Computed values

hexagonal MgAl$_{7}$ (P$\bar{6}$m2, no. 187) by EAM (force field) → shear modulus (Hill average) 16.49 GPa, Young's modulus (Hill average) 46.44 GPa, highest zone-centre vibration of the computed cell 353.8 cm⁻¹, energy of mixing from Mg and Al in the P63/mmc structure 50.13 meV/atom, Poisson's ratio (Hill average) 0.408, longitudinal speed of sound in a polycrystal 6.474 km/s
chalcopyrite CdSiAs2 (I-42d) by GGA-PBE → volume 24.8 Å³/atom
WZ indium phosphide by DFT-LDA → theoretical band gap 0.66 eV; vs experiment: InP (P63mc): band gap = 1.42 eV (nanostructure, 300 K, photoluminescence)
tetragonal GaB$_{2}$N$_{2}$P (I$\bar{4}$m2, no. 119) by MACE-MPA-0 (machine-learned potential) → elastic constant C44 122.4 GPa, Poisson's ratio (Hill average) 0.271, Vickers hardness (empirical estimate) 13.70 GPa, longitudinal speed of sound in a polycrystal 8.161 km/s, transverse speed of sound in a polycrystal 4.571 km/s, elastic Debye temperature 713.2 K
trigonal Al$_{3}$PAs$_{2}$ (P3m1, no. 156), +2% biaxial strain in the (10-10) plane by HSE06+D3(BJ) → theoretical smallest direct gap 2.694 eV
marcasite iron disulfide (Pnnm, no. 58) by GGA-PBEsol → shear modulus (Hill average) 138.9 GPa, Young's modulus (Hill average) 329.1 GPa, Poisson's ratio (Hill average) 0.184, longitudinal speed of sound in a polycrystal 8.387 km/s, transverse speed of sound in a polycrystal 5.218 km/s; vs experiment: FeS2 (Pa-3): longitudinal speed of sound = 7.87 km/s (from the elastic moduli and density); FeS2 (pyrite, Pa-3): shear modulus = 125.8 GPa (isotropic mean value for mineral), Young's modulus = 299.9 GPa, Poisson's ratio = 0.137, transverse speed of sound = 5.18 km/s
rhombohedral MgZnO$_{2}$ (R3m, no. 160) by PET-OMAD-S (machine-learned potential) → shear modulus (Hill average) 43.17 GPa, Young's modulus (Hill average) 116.5 GPa, elastic constant C11 207.1 GPa, elastic constant C12 101.1 GPa, elastic constant C13 83.18 GPa, elastic constant C33 213.7 GPa
gamma titanium aluminide, +3% biaxial strain in the (001) plane by MEAM (force field) (remark: without LO-TO splitting) → highest zone-center phonon frequency 375 cm-1
trigonal Li$_{2}$MgAg$_{3}$ (P$\bar{3}$m1, no. 164) by PBE+D4 → volume 16.4 Å³/atom
trigonal diniobium carbide (Nb$_{2}$C) (P$\bar{3}$m1, no. 164), at 12 GPa by WC → density of states within about 0.2 eV of the Fermi level 0.491 states/eV per atom, mean Fermi velocity 3.206 10⁵ m/s
NiSi2 (Fm-3m), at 5 GPa by GGA-PBEsol → electron-phonon coupling constant λ 0.261, electrons' mean free path at 300 K 13.98 nm
TaW2 (Fmmm) by PET-OMAD-S (machine-learned potential) (remark: without LO-TO splitting) → highest zone-center phonon frequency 180 cm-1
rhombohedral MgHgSe$_{2}$ (R3m, no. 160) by GGA-PBEsol → bulk modulus 49 GPa
zinc-blende CdS (F-43m), -2.25% biaxial strain in the (111) plane, other dimensions held by DFT-LDA → mean electron effective mass 0.13 m_e; vs experiment: unstrained CdS (phase not stated): electron mass = 0.21 m_e (averaged effective mass)
NiAs-type SnCu, +1% uniaxial strain along [0001] by GGA-PBEsol → volume 18.4 Å³/atom; vs experiment: unstrained SnCu (P63/mmc): volume = 19.33 Å³/atom (diffraction)
TaNbCN (P3m1) by GGA-PBEsol → formation energy -0.71 eV/atom
BaRh2 (Fd-3m) by GGA-PBE → formation energy -0.09 eV/atom
BaPb3F8 (Pm-3m) by GGA-PBEsol → longitudinal speed of sound in a polycrystal 3.843 km/s, transverse speed of sound in a polycrystal 1.846 km/s, elastic Debye temperature 237.6 K
3C-silicon carbide (F$\bar{4}$3m, no. 216) by HSE → theoretical band gap 2.25 eV; vs experiment: band gap = 2.3 eV (β, sphalerite, 298 K)
tetragonal GaBAs$_{2}$ (P$\bar{4}$m2, no. 115), +2.4% biaxial strain in the (001) plane by r²SCAN → energy relative to the unstrained cell 11.63 meV/atom, mean in-plane stress, positive in tension 4.167 GPa
hexagonal vanadium monoselenide (VSe) (P6$_{3}$/mmc, no. 194) by DFT-LDA (remark: not the ground state) → density of states within about 0.2 eV of the Fermi level 1.149 states/eV per atom, spin polarisation near the Fermi level 37.65 %, largest spin moment on one atom 1.413 μB
rhombohedral CaMgGe$_{2}$O$_{6}$ (R$\bar{3}$, no. 148) by GGA-PBEsol (remark: doubtful) → hole mass (harmonic mean over directions) 7.359 m_e
rock-salt zinc oxide, at 12 GPa by GGA-PBEsol (remark: doubtful) → hole mass (harmonic mean over directions) 0.735 m_e; vs experiment: ZnO (wurtzite, P63mc) at ambient pressure: hole mass = 0.59 m_e (single value)
monoclinic Ca$_{6}$AsP$_{2}$I$_{3}$ (C2/m, no. 12) by GGA-PBEsol (remark: doubtful) → mean electron effective mass 0.43 m_e